Relaxed structures from a DFT study of K on Ti's site in PbTiO3 (P4mm)

They can include metastable forms and reference structures, such as a clean host or a free molecule. Learned potentials proposed many of the starting structures, and made any amorphous part.

A periodic cell (KO36Pb12Ti11, charge -1), relaxed in r2SCAN with forces of up to 0.14 eV/Å left:
60
Lattice="7.6846 -3.8423 4.4826 3.8423 7.6846 -4.4826 -3.8423 7.6846 4.4826" pbc="T T T"
O 3.861 5.666 -2.855
Ti 5.727 5.678 -2.354
O 2.46 9.925 -0.811
O 2.059 1.917 -0.681
O 1.982 5.913 -0.708
O 5.782 5.827 -0.583
Pb 0.117 3.855 -0.112
Pb 3.801 3.769 0.12
Pb 7.666 3.859 0.084
Pb 7.629 7.664 0.131
Pb 3.806 7.647 0.231
Pb 3.744 11.521 0.214
O -0.193 1.908 1.115
O 2.017 -0.342 1.414
O 1.882 4.043 1.395
O 0.005 5.826 1.506
O 4.033 1.957 1.566
O 9.598 3.87 1.613
O 0.023 9.611 1.583
O 1.942 11.448 1.565
O 5.731 -0.029 1.746
O 7.689 1.894 1.658
O 5.835 3.904 1.74
O 7.677 5.875 1.726
O 1.914 7.689 1.694
O 5.719 7.712 1.747
O 3.823 5.799 1.797
Ti 9.69 5.83 1.897
Ti 9.632 1.961 2.02
O 3.772 9.62 1.99
Ti 1.861 5.705 2.124
Ti 5.767 1.954 2.156
Ti 5.75 5.774 2.192
Ti 1.896 9.553 2.213
Ti 5.73 9.647 2.224
K 1.797 1.823 2.449
O -1.547 5.342 3.767
O 5.744 2.042 3.941
O 1.618 5.354 3.885
O 5.43 -1.748 3.993
O 5.762 5.772 3.962
O 5.728 9.492 4.035
O 1.859 9.63 3.959
Pb -3.749 7.636 4.449
Pb 7.636 3.799 4.507
Pb 7.647 7.653 4.498
Pb 3.86 7.716 4.628
Pb 0.007 7.758 4.591
O 1.565 2.547 4.7
Pb 3.725 3.83 4.719
O 5.786 0.051 5.927
O 0.049 5.487 6.141
O 5.755 7.675 6.133
O 5.785 3.818 6.202
O 3.833 5.786 6.238
O 3.862 1.891 6.298
Ti 5.822 1.852 6.503
Ti 5.79 5.747 6.537
Ti 1.884 5.776 6.748
O 2.128 3.896 6.771

A periodic cell (KO36Pb12Ti11, charge -1), relaxed in HSE06 with forces of up to 0.22 eV/Å left:
60
Lattice="7.6846 -3.8423 4.4826 3.8423 7.6846 -4.4826 -3.8423 7.6846 4.4826" pbc="T T T"
Pb 3.808 7.746 -4.442
O 3.858 5.758 -2.868
Ti 5.824 5.855 -2.538
O 1.966 5.879 -0.761
O 6.102 6.208 -0.795
O 2.023 2.058 -0.731
O 1.955 9.546 -0.631
Pb 3.789 3.786 0.057
Pb 7.592 3.779 0.093
Pb 0.061 3.866 0.059
Pb 3.872 7.641 0.133
Pb 0.005 7.677 0.147
Pb 0.001 11.551 0.087
Pb 3.881 11.561 0.112
O 6.346 9.114 0.167
Pb 7.656 7.535 0.263
O 1.923 -0.18 1.226
O 4.077 1.924 1.332
O -0.34 2.032 1.397
O 1.991 4.107 1.369
O 5.783 -0.032 1.548
O 9.509 3.858 1.588
O 7.591 5.769 1.613
O 1.91 7.669 1.573
O 3.901 9.497 1.615
O 0.045 9.614 1.611
O 2.03 11.525 1.634
O 7.641 1.885 1.675
O -0.035 5.716 1.656
O 3.918 5.87 1.699
O 5.79 3.838 1.837
Ti 9.591 1.941 2.013
Ti 1.984 9.626 2.014
Ti 5.705 1.874 2.137
Ti 9.531 5.716 2.111
Ti 1.931 5.778 2.105
O 5.876 7.61 2.152
Ti 5.803 9.547 2.211
Ti 5.704 5.711 2.339
K 1.868 1.935 2.421
O 2.066 9.587 3.725
O 5.291 -1.556 3.792
O 1.97 5.645 3.833
O 5.38 1.628 3.858
O -1.747 5.523 3.918
O 5.62 9.641 3.979
O 5.712 5.633 4.078
Pb -0.006 7.793 4.42
Pb 3.839 7.727 4.542
Pb 3.806 3.741 4.793
O 0.04 5.763 5.935
O 5.471 0.043 6.141
O 5.753 7.691 6.086
O 5.832 3.83 6.23
O 1.843 3.86 6.256
O 3.802 5.719 6.302
Ti 5.757 5.79 6.517
Ti 1.841 5.839 6.561
Ti 5.76 1.899 6.706
O 3.886 2.164 6.69

A periodic cell (KO36Pb12Ti11, charge -2, net moment 1 μB), relaxed in HSE06 with forces of up to 0.20 eV/Å left:
60
Lattice="7.6846 -3.8423 4.4826 3.8423 7.6846 -4.4826 -3.8423 7.6846 4.4826" pbc="T T T"
O 3.841 5.707 -2.905
Ti 5.784 5.782 -2.494
O 1.992 5.898 -0.777
O 2.007 2.017 -0.714
O 5.898 5.995 -0.748
O 1.985 9.569 -0.678
Pb -0.019 0.062 0.044
Pb 3.811 3.792 0.09
Pb 7.633 3.832 0.067
Pb 0.039 3.862 0.065
Pb -0.023 7.657 0.117
Pb 3.85 7.656 0.139
Pb -0.012 11.533 0.056
Pb 3.875 11.554 0.124
Pb 7.574 7.626 0.247
O 6.142 9.351 0.198
O 1.909 -0.224 1.306
O 4.088 1.925 1.412
O -0.311 2 1.365
O 1.97 4.124 1.382
O 5.798 -0.02 1.642
O 7.663 1.904 1.646
O 9.541 3.851 1.571
O -0.014 5.759 1.646
O 7.611 5.759 1.645
O 1.909 7.683 1.579
O 0.028 9.616 1.604
O 1.993 11.5 1.603
O 5.789 3.865 1.738
O 3.895 5.87 1.699
O 3.862 9.526 1.69
Ti 9.608 1.945 1.994
O 5.859 7.624 2.037
Ti 1.954 9.61 2.048
Ti 5.761 1.919 2.141
Ti 9.54 5.747 2.066
Ti 1.925 5.791 2.113
Ti 5.773 9.575 2.204
Ti 5.72 5.723 2.279
K 1.858 1.936 2.374
O 5.46 -1.771 3.826
O 1.946 5.66 3.845
O 2.012 9.597 3.759
O 5.598 1.893 3.884
O -1.738 5.525 3.896
O 5.731 5.647 4.012
O 5.648 9.611 3.989
Pb -0.016 7.762 4.524
Pb 3.824 7.708 4.579
Pb 3.809 3.737 4.755
O 0.027 5.732 6.017
O 5.579 0.042 6.114
O 5.737 7.677 6.084
O 5.826 3.833 6.217
O 1.863 3.85 6.282
O 3.823 5.715 6.26
Ti 5.764 5.773 6.535
O 3.896 2.093 6.603
Ti 1.869 5.798 6.601
Ti 5.772 1.882 6.677

A periodic cell (KO36Pb12Ti11, charge -3), relaxed in HSE06 with forces of up to 0.25 eV/Å left:
60
Lattice="7.6846 -3.8423 4.4826 3.8423 7.6846 -4.4826 -3.8423 7.6846 4.4826" pbc="T T T"
Pb 3.861 7.727 -4.406
O 3.83 5.697 -2.882
Ti 5.77 5.735 -2.425
O 1.94 5.89 -0.769
O 1.969 1.961 -0.698
O 5.788 5.874 -0.686
O 2.021 9.575 -0.67
Pb 0.023 3.832 0.094
Pb 3.81 3.828 0.117
Pb 7.683 3.853 0.066
Pb 0.001 7.65 0.109
Pb -0.023 11.554 0.067
Pb 3.93 7.731 0.201
Pb 7.597 7.739 0.199
O 5.827 9.581 0.243
Pb 3.911 11.478 0.184
O 1.916 -0.245 1.406
O -0.268 1.935 1.381
O 1.928 4.125 1.406
O 4.085 1.942 1.461
O 7.675 1.901 1.61
O 9.542 3.843 1.578
O 1.921 7.697 1.632
O -0.004 9.59 1.624
O 1.925 11.486 1.631
O 5.794 -0.009 1.667
O 5.818 3.872 1.69
O -0.001 5.818 1.661
O 3.885 5.818 1.713
O 7.646 5.778 1.684
O 3.795 9.581 1.823
O 5.789 7.622 1.914
Ti 9.612 1.948 2.003
Ti 5.786 1.935 2.121
Ti 1.935 5.798 2.131
Ti 9.562 5.77 2.073
Ti 1.908 9.607 2.123
Ti 5.772 9.606 2.15
Ti 5.754 5.727 2.233
K 1.887 1.94 2.391
O 1.94 9.609 3.834
O 5.59 -1.81 3.871
O 5.691 1.954 3.867
O -1.794 5.588 3.894
O 1.932 5.639 3.865
O 5.748 5.67 3.965
O 5.702 9.557 3.986
Pb -0.026 7.739 4.605
Pb 3.862 7.713 4.579
Pb 3.772 3.754 4.738
O 5.72 0.035 6.146
O 0.025 5.704 6.122
O 5.738 7.662 6.103
O 5.768 3.825 6.202
O 3.828 5.737 6.208
O 3.899 1.951 6.431
O 1.916 3.881 6.389
Ti 5.758 5.753 6.548
Ti 1.887 5.806 6.648
Ti 5.804 1.883 6.67

A periodic cell (KO36Pb12Ti11, charge -1), relaxed in DD-RSH-CAM with forces of up to 0.10 eV/Å left:
60
Lattice="7.6846 -3.8423 4.4826 3.8423 7.6846 -4.4826 -3.8423 7.6846 4.4826" pbc="T T T"
Pb 3.818 7.743 -4.415
O 3.859 5.76 -2.865
Ti 5.831 5.847 -2.531
O 1.958 5.868 -0.771
O 6.113 6.204 -0.807
O 2.025 2.058 -0.745
O 1.94 9.543 -0.645
Pb 3.773 3.779 0.084
Pb 7.592 3.772 0.11
Pb 0.062 3.856 0.091
Pb 0.001 11.557 0.097
Pb 3.881 11.573 0.119
Pb 3.875 7.637 0.164
Pb 0 7.683 0.161
O 6.366 9.084 0.174
Pb 7.668 7.519 0.259
O 1.928 -0.193 1.24
O 4.089 1.927 1.337
O -0.352 2.017 1.408
O 1.981 4.117 1.381
O 5.781 -0.033 1.551
O 9.501 3.853 1.593
O 7.59 5.781 1.61
O 1.915 7.671 1.569
O 3.901 9.505 1.612
O 0.044 9.614 1.605
O 2.025 11.524 1.623
O 7.645 1.883 1.659
O -0.039 5.727 1.661
O 3.913 5.86 1.717
O 5.8 3.841 1.841
Ti 9.595 1.94 2.018
Ti 1.985 9.626 2.008
Ti 5.717 1.877 2.135
Ti 9.519 5.716 2.109
Ti 1.926 5.788 2.107
O 5.858 7.606 2.129
Ti 5.806 9.54 2.206
Ti 5.705 5.715 2.337
K 1.873 1.933 2.425
O 2.065 9.587 3.705
O 5.285 -1.546 3.779
O 5.394 1.63 3.839
O 1.952 5.661 3.823
O -1.751 5.529 3.905
O 5.624 9.635 3.961
O 5.725 5.643 4.067
Pb -0.014 7.804 4.438
Pb 3.838 7.729 4.551
Pb 3.804 3.747 4.811
O 0.043 5.756 5.939
O 5.478 0.047 6.128
O 5.756 7.691 6.085
O 5.821 3.833 6.224
O 1.854 3.864 6.248
O 3.801 5.729 6.286
Ti 5.755 5.792 6.515
Ti 1.84 5.844 6.559
Ti 5.755 1.901 6.703
O 3.885 2.151 6.666

A periodic cell (KO36Pb12Ti11, charge -3), relaxed in DD-RSH-CAM with forces of up to 0.39 eV/Å left:
60
Lattice="7.6846 -3.8423 4.4826 3.8423 7.6846 -4.4826 -3.8423 7.6846 4.4826" pbc="T T T"
Pb 3.866 7.733 -4.389
O 3.825 5.699 -2.882
Ti 5.768 5.734 -2.425
O 1.929 5.874 -0.787
O 1.965 1.962 -0.71
O 5.783 5.862 -0.699
O 2.008 9.571 -0.678
Pb 0.027 3.826 0.119
Pb 3.804 3.82 0.136
Pb 7.685 3.848 0.076
Pb -0.004 7.65 0.128
Pb -0.029 11.56 0.076
Pb 3.922 7.724 0.225
Pb 7.608 7.732 0.221
O 5.825 9.575 0.223
Pb 3.9 11.491 0.203
O 1.916 -0.244 1.417
O -0.266 1.933 1.399
O 1.93 4.13 1.418
O 4.089 1.942 1.467
O 7.672 1.901 1.603
O 9.542 3.84 1.578
O 1.92 7.696 1.633
O -0.006 9.594 1.624
O 1.922 11.488 1.628
O 5.794 -0.013 1.673
O 5.821 3.873 1.696
O -0.005 5.818 1.67
O 3.887 5.816 1.719
O 7.649 5.775 1.68
O 3.791 9.58 1.802
O 5.791 7.618 1.891
Ti 9.607 1.945 1.998
Ti 5.79 1.933 2.12
Ti 1.933 5.802 2.137
Ti 9.561 5.77 2.08
Ti 1.907 9.606 2.117
Ti 5.773 9.608 2.125
Ti 5.757 5.727 2.231
K 1.892 1.942 2.394
O 1.933 9.609 3.815
O 5.605 -1.82 3.864
O 5.702 1.95 3.855
O -1.799 5.6 3.888
O 1.927 5.648 3.858
O 5.756 5.677 3.953
O 5.706 9.555 3.96
Pb -0.029 7.745 4.624
Pb 3.862 7.719 4.589
Pb 3.779 3.761 4.764
O 0.029 5.704 6.125
O 5.736 7.66 6.093
O 5.723 0.039 6.152
O 5.77 3.83 6.196
O 3.832 5.74 6.201
O 3.905 1.95 6.41
O 1.918 3.887 6.365
Ti 5.758 5.754 6.549
Ti 5.802 1.888 6.675
Ti 1.893 5.805 6.652

A periodic cell (KO36Pb12Ti11, charge -2, net moment 1 μB), relaxed in HSE06 with forces of up to 0.14 eV/Å left:
60
Lattice="7.6846 -3.8423 4.4826 3.8423 7.6846 -4.4826 -3.8423 7.6846 4.4826" pbc="T T T"
O 3.837 5.708 -2.865
Ti 5.772 5.767 -2.439
O 1.948 5.895 -0.759
O 1.979 1.979 -0.691
O 5.865 5.941 -0.694
O 1.992 9.573 -0.662
Pb 0.021 0.064 0.08
Pb 3.809 3.818 0.107
Pb 0.022 3.854 0.076
Pb 7.63 3.863 0.078
Pb -0.01 7.656 0.119
Pb -0.014 11.538 0.083
Pb 3.889 7.682 0.173
O 6.027 9.342 0.188
Pb 3.859 11.557 0.153
Pb 7.588 7.682 0.324
O 1.921 -0.227 1.378
O 4.095 1.946 1.431
O -0.29 1.97 1.385
O 1.947 4.137 1.384
O 7.665 1.891 1.642
O 9.531 3.85 1.591
O 1.92 7.692 1.61
O 0.015 9.603 1.631
O 1.967 11.495 1.616
O 5.783 -0.023 1.653
O 5.82 3.871 1.731
O -0.014 5.788 1.66
O 3.893 5.835 1.715
O 7.626 5.785 1.662
O 3.854 9.55 1.726
Ti 9.602 1.948 2.015
O 5.825 7.621 2.031
Ti 5.774 1.926 2.145
Ti 9.554 5.743 2.08
Ti 1.923 5.799 2.125
Ti 1.942 9.606 2.081
Ti 5.767 9.601 2.228
Ti 5.721 5.726 2.278
K 1.881 1.967 2.373
O 5.502 -1.779 3.848
O 1.996 9.605 3.788
O 5.634 1.909 3.891
O -1.759 5.561 3.898
O 1.932 5.653 3.86
O 5.728 5.639 4.011
O 5.687 9.595 4.005
Pb 3.829 7.698 4.6
Pb -0.017 7.764 4.568
Pb 3.814 3.777 4.764
O 5.642 0.041 6.122
O 0.024 5.704 6.062
O 5.74 7.668 6.112
O 5.788 3.831 6.215
O 3.82 5.724 6.238
O 1.888 3.843 6.308
O 3.889 2.009 6.523
Ti 1.868 5.803 6.627
Ti 5.767 5.77 6.557
Ti 5.787 1.897 6.677

A periodic cell (KO36Pb12Ti11, charge -2, net moment 1 μB), relaxed in DD-RSH-CAM with forces of up to 0.10 eV/Å left:
60
Lattice="7.6846 -3.8423 4.4826 3.8423 7.6846 -4.4826 -3.8423 7.6846 4.4826" pbc="T T T"
Pb 3.861 7.753 -4.365
O 3.827 5.699 -2.874
Ti 5.76 5.746 -2.444
O 1.95 5.882 -0.768
O 1.985 1.984 -0.699
O 5.836 5.87 -0.716
O 1.966 9.562 -0.656
Pb 3.808 3.811 0.129
Pb 0.027 3.855 0.121
Pb 7.635 3.858 0.093
Pb -0.028 7.656 0.129
Pb -0.029 11.53 0.094
Pb 3.865 7.664 0.193
O 5.943 9.427 0.182
Pb 3.853 11.581 0.152
Pb 7.623 7.647 0.265
O 1.923 -0.241 1.397
O 4.116 1.945 1.441
O -0.292 1.959 1.414
O 1.949 4.146 1.409
O 7.668 1.894 1.63
O 9.531 3.842 1.602
O 7.635 5.791 1.648
O 1.923 7.688 1.602
O 0.01 9.603 1.632
O 1.965 11.488 1.591
O 5.792 -0.027 1.679
O 5.827 3.881 1.739
O -0.019 5.793 1.677
O 3.892 5.847 1.733
O 3.852 9.547 1.73
Ti 9.604 1.947 2.018
O 5.825 7.634 1.982
Ti 9.55 5.743 2.098
Ti 1.915 5.807 2.138
Ti 1.945 9.606 2.067
Ti 5.794 1.938 2.151
Ti 5.765 9.602 2.231
K 1.899 1.956 2.349
Ti 5.731 5.743 2.264
O 5.526 -1.805 3.839
O 1.994 9.601 3.763
O 5.692 1.93 3.882
O -1.772 5.561 3.887
O 1.916 5.681 3.864
O 5.748 5.667 3.99
O 5.684 9.596 3.994
Pb 3.821 7.705 4.613
Pb -0.019 7.767 4.597
Pb 3.832 3.804 4.778
O 5.66 0.038 6.135
O 0.026 5.693 6.071
O 5.734 7.665 6.107
O 5.779 3.836 6.203
O 3.827 5.718 6.223
O 1.901 3.846 6.306
O 3.883 2.002 6.475
Ti 1.875 5.795 6.624
Ti 5.771 5.775 6.559
Ti 5.774 1.883 6.671
